Simulation summary

orthorhombic Sn₂Si₂CGe₃ in Amm2 by DFT (PBEsol) → density of states within about 0.2 eV of the Fermi level 0.202 states/eV per atom
cubic TiSi₃Ge₄ in P4̄3m by HSEsol → calculated smallest direct gap 1.336 eV
trigonal LaBiSc₂O₆ in P3̄m1 by SevenNet-0 (machine-learned potential) → elastic constant C44 63.86 GPa
InGaS₂, sheet, +2% biaxial strain in its plane by r2SCAN meta-GGA → energy relative to the unstrained cell 6.672 meV/atom, mean in-plane stress, positive in tension 1.804 N/m
V3Ni3As2 in C2 by DFT (PBE) → volume 13.1 Å³ per atom
tetragonal CuS in P4₂/mmc by MACE-MPA-0 (machine-learned potential) → volume 18.0 Å³ per atom; vs experimental value: CuS (P63/mmc): volume = 16.96 Å³/atom (295 K, diffraction)
trirutile-type MgTa₂O₆, +1.2% uniaxial strain along [001] by PET-MAD-S 1.6 (machine-learned potential) → energy relative to the unstrained cell 1.506 meV/atom, uniaxial stress, positive in tension 3.615 GPa
HfSnSe4, sheet by r2SCAN meta-GGA → work function 5.94 eV
rhombohedral PbTi₂HfO₆ in R32 by DFT (PBE) → density of states within about 0.2 eV of the Fermi level 0.449 states/eV per atom, spin polarisation near the Fermi level 50.92 %, largest spin moment on one atom 0.498 μB
cubic LiAuCuTl in F4̄3m by PET-OMat-S (machine-learned potential) (remark: without LO-TO splitting) → highest zone-center phonon 302 cm⁻¹
monoclinic Ag₂PbO₂ in C2/c, +3% biaxial strain in the (001) plane, other dimensions held by DFT (PBE) → energy relative to the unstrained cell 7.376 meV/atom, mean in-plane stress, positive in tension 2.213 GPa
Ga₃Te₂Se, sheet, +4.5% biaxial strain in its plane by DFT (PBE) → mean distance to the nearest neighbour 2.576 Å, height between the outermost atoms 5.099 Å, shortest distance from Se to its first shell of neighbours 2.509 Å, longest distance from Se to its first shell of neighbours 2.611 Å